Simulation summary

Calculations on KNa2Au3P2 [R-3m] with HSE06 yield a theoretical widest gap near the Fermi level of 0.987 eV and a theoretical gap between filled and empty levels of 0.987 eV.
Calculations on the Pd_Ge defect in Ge2As2Te5 [P-3m1] (12.5% Pd) with HSE06 yield a theoretical widest gap near the Fermi level of 0.276 eV and a theoretical gap between filled and empty levels of 0.000 eV.
Experimentally, BP (F-43m) has a band gap of 2.0 eV (298 K). With r2SCAN+rVV10, we obtain for wurtzite BP [P63mc] a theoretical widest gap near the Fermi level of 1.128 eV and a theoretical gap between filled and empty levels of 1.128 eV.
Calculations on MnZnCr4S8 [I-4m2] with r2SCAN50 yield a theoretical widest gap near the Fermi level of 4.834 eV, a theoretical gap between filled and empty levels of 4.834 eV and a largest spin moment on one atom of 4.558 μB.
With HLE17, we obtain for the Ag_Al defect in calcium titanate-type MgAl2O4 (1 in 12) a theoretical widest gap near the Fermi level of 4.553 eV and a theoretical gap between filled and empty levels of 0.353 eV.
As measured, undoped Cu2ZnGeS4 (I-4) has a band gap of 2.25 eV (single crystal, spectroscopic ellipsometry at room temperature). With HSE06, we obtain for the As_Ge defect in kesterite Cu2ZnGeS4 (1 in 4) a theoretical widest gap near the Fermi level of 0.823 eV and a theoretical gap between filled and empty levels of 0.000 eV.
In experiments on undoped CuGaSe2 (I-42d), the band gap is 1.7 eV (experimental value quoted from Samanta). With HSE06, we obtain for B substituting for Ga in chalcopyrite CuGaSe2 [I-42d] (1 in 10) a theoretical widest gap near the Fermi level of 1.565 eV and a theoretical gap between filled and empty levels of 1.565 eV.
Calculations on the W_Mo defect (next to 4 S and 2 Te) in a sheet of Mo2S3Te (1 in 12) with r2SCAN+rVV10 yield a theoretical widest gap near the Fermi level of 1.418 eV and a theoretical gap between filled and empty levels of 1.418 eV.
With HISS, we obtain for In4GaAl3N8 [Cm] a theoretical widest gap near the Fermi level of 2.677 eV and a theoretical gap between filled and empty levels of 2.677 eV.
Calculations on HgAl2Po4 [I-4] with HSE06 yield a theoretical widest gap near the Fermi level of 0.916 eV and a theoretical gap between filled and empty levels of 0.916 eV.
Calculations on the neutral V_O defect (1-fold site) in a sheet of CoTeMoO6 (36-atom cell) with HISS (remark: not the ground state) yield a theoretical widest gap near the Fermi level of 2.239 eV, a theoretical gap between filled and empty levels of 2.239 eV, a net spin moment of the cell of 12 μB and a largest spin moment on one atom of 2.715 μB.
Calculations on a neutral H interstitial in MnNiCl6 [P-31m] (24-atom cell) with HSE06 yield a theoretical widest gap near the Fermi level of 1.507 eV, a theoretical gap between filled and empty levels of 1.507 eV, a net spin moment of the cell of 16 μB and a largest spin moment on one atom of 3.846 μB.
With rVV10, we obtain for a neutral Sn-on-Pd antisite in PdSnS4 [C2/m] (36-atom cell) a theoretical widest gap near the Fermi level of 0.509 eV and a theoretical gap between filled and empty levels of 0.509 eV.
Calculations on a neutral Cu interstitial in Rb2CuBr3 [Pnma] (48-atom cell) with HSE06 yield a theoretical widest gap near the Fermi level of 2.317 eV, a theoretical gap between filled and empty levels of 0.729 eV, a net spin moment of the cell of 1 μB and a largest spin moment on one atom of 0.229 μB.
Calculations on the As_Zn defect in ilmenite-type ZnGeO3 [R-3] (1 in 8) with HSE06 yield a theoretical widest gap near the Fermi level of 3.069 eV and a theoretical gap between filled and empty levels of 0.000 eV.
With HSE06, we obtain for TlCdCrCl6 [P312] a theoretical widest gap near the Fermi level of 3.528 eV, a theoretical gap between filled and empty levels of 3.528 eV and a largest spin moment on one atom of 2.887 μB.
When undoped SiO2 (amorphous, fused silica) is measured, the band gap is 9.0 eV (298 K). Calculations on Fe substituting for Si (site 2 of 2) in SiO2 [Ibam] (1 in 12) with HSE06 yield a theoretical widest gap near the Fermi level of 2.267 eV, a theoretical gap between filled and empty levels of 1.642 eV, a net spin moment of the cell of 4 μB and a largest spin moment on one atom of 3.283 μB.
Calculations on Be substituting for Ni in Ni2SiO4 [Fd-3m] (25% Be) with HSE06 yield a theoretical widest gap near the Fermi level of 4.561 eV, a theoretical gap between filled and empty levels of 4.561 eV, a net spin moment of the cell of 6 μB and a largest spin moment on one atom of 1.732 μB.
With vdW-DF2, we obtain for the neutral O_i defect in RaMn2O3 [C2/m] (36-atom cell) a theoretical widest gap near the Fermi level of 0.443 eV and a theoretical gap between filled and empty levels of 0.443 eV.
With PBEsol, we obtain for AlZrTaO6 [P42nm] a theoretical widest gap near the Fermi level of 2.775 eV and a theoretical gap between filled and empty levels of 2.775 eV.
Calculations on Cl substituting for Se in BaLaCuS2Se [Cmcm] (1 in 6) with r2SCAN+D3(BJ)-ATM yield a theoretical widest gap near the Fermi level of 1.599 eV and a theoretical gap between filled and empty levels of 0.000 eV.
Calculations on the B_C defect in Sc2C3N6 [R-3c] (1 in 12) with r²SCAN yield a theoretical widest gap near the Fermi level of 3.113 eV and a theoretical gap between filled and empty levels of 0.413 eV.
Calculations on the neutral Pb_Ti defect in BaPbTi2O6 [Amm2] (30-atom cell) with PBEsol yield a theoretical widest gap near the Fermi level of 2.079 eV and a theoretical gap between filled and empty levels of 2.079 eV.
With HSE06, we obtain for the neutral S_Sn defect (next to 6 S) in ZrSnS3Se [C2/m] (24-atom cell) a theoretical widest gap near the Fermi level of 0.812 eV and a theoretical gap between filled and empty levels of 0.812 eV.